Calculated properties

formula; symmetry; case; method; remark; result; experimental value
monoclinic Mn1 Ru1 Te4; P2/m, monoclinic; -; N12; -; calculated band gap 0.00 eV; -
cubic ordered Mg0.25Hg0.75Te; P-43m, cubic; -; PBEsol; -; mean lattice thermal conductivity at 300 K 1.104 W/(m K); -
tetragonal B1 Lu1 Pt1 Rh2; P4/mmm, tetragonal; -; rev-vdW-DF2; -; volume 14.6 Å³ per atom; -
orthorhombic Sc1 Si2; Cmcm, orthorhombic; -; r2SCAN; -; volume 16.8 Å³ per atom; Sc1 Si2 (P6/mmm): volume = 14.97 Å³/atom (diffraction)
Cs2Sr2PBi; P4mm; -; LDA; -; volume 40.6 Å³ per atom; -
tetragonal Pt3 Zr5; P-4m2, tetragonal; -; r2SCAN-L; -; calculated band gap 0.00 eV; Pt3 Zr5 (P63/mcm): band gap = 0 eV (a metal, no gap)
orthorhombic O3 Pb2 Zn1; Immm, orthorhombic; -; r2SCAN; -; formation energy -1.08 eV per atom; -
orthorhombic ordered CaSe0.25Te0.75; Cmmm, orthorhombic; -; WC; -; volume 29.8 Å³ per atom; -
orthorhombic Cl4 Fe1 Li1; Cmmm, orthorhombic; -; PBE0; -; calculated band gap 3.52 eV; -
triclinic ordered Ga2Te2.5Se0.5; P1, triclinic; -; PET-OMat-S (machine-learned potential); -; "shear modulus (Hill average) 15.67 GPa; Young's modulus (Hill average) 37.88 GPa; highest zone-centre vibration of the computed cell 248.3 cm⁻¹; energy of mixing from Ga2Se3 and Ga2Te3 in the Cc structure 0.806 meV/atom; Poisson's ratio (Hill average) 0.209; longitudinal speed of sound in a polycrystal 2.881 km/s"; -
CsLiHfF6; P312; -; SevenNet-0 (machine-learned potential); -; volume 19.3 Å³ per atom; -
monoclinic Pb1 Sn2 Ta9; C2/m, monoclinic; -3.6% biaxial strain in the (100) plane, other dimensions held; PBEsol; -; "density of states within about 0.4 eV of the Fermi level 0.634 states/eV per atom; energy relative to the unstrained cell 73.16 meV/atom; mean in-plane stress, positive in tension -19.39 GPa"; -
tetragonal Al1 As1 In1 Sb1; P-4m2, tetragonal; -; HSE06; -; calculated band gap 0.85 eV; -
tetragonal Al2 Si1 Ti1; I4/mmm, tetragonal; -; PBEsol; -; elastic Debye temperature 666.1 K; -
orthorhombic Br5 Fr1 K4; Immm, orthorhombic; -; PBEsol+SOC; doubtful: it includes the strain energy of another functional's geometry; formation energy -1.82 eV per atom; -
tetragonal Hf3 Nb5 Ru4; I4/mmm, tetragonal; +2% uniaxial strain along [001]; SevenNet-l3i5 (machine-learned potential); -; volume 17.8 Å³ per atom; -
monoclinic Hf1 O6 V1 W1; P2, monoclinic; -; HSE06; -; net magnetic moment 0.11 μB per atom; -
Mn2Fe2HfZrSi4; C222; -; AM05; -; "density of states within about 0.4 eV of the Fermi level 0.692 states/eV per atom; spin polarisation near the Fermi level -27.98 %; largest spin moment on one atom 2.265 μB"; -
monoclinic Al1 Rb1 S2; C2/c, monoclinic; -; PBEsol; -; mean electron effective mass 0.32 electron masses; -
monoclinic Ba4 F2 O3; C2/m, monoclinic; -; r2SCAN; without LO-TO splitting; highest zone-center phonon frequency 368 cm⁻¹; -
tetragonal ordered Ge0.125Si0.875; P-4m2, tetragonal; -1.5% uniaxial strain along [001]; r2SCAN; -; mean transverse strain 0.406 %; -
hexagonal Hg1 Sn1 Sr1; P6_3mc, hexagonal; -1% uniaxial strain along [0001]; r2SCAN+SOC; -; "density of states within about 0.2 eV of the Fermi level 0.117 states/eV per atom; energy relative to the unstrained cell 0.119 meV/atom; uniaxial stress, positive in tension -0.138 GPa"; -
CsRbAl2S4; C2; -; r2SCAN; without LO-TO splitting; highest zone-center phonon frequency 528 cm⁻¹; -
rhombohedral As1 Cs3 S3; R3m, rhombohedral; -; r2SCAN+D4; -; mean electron effective mass 0.61 electron masses; -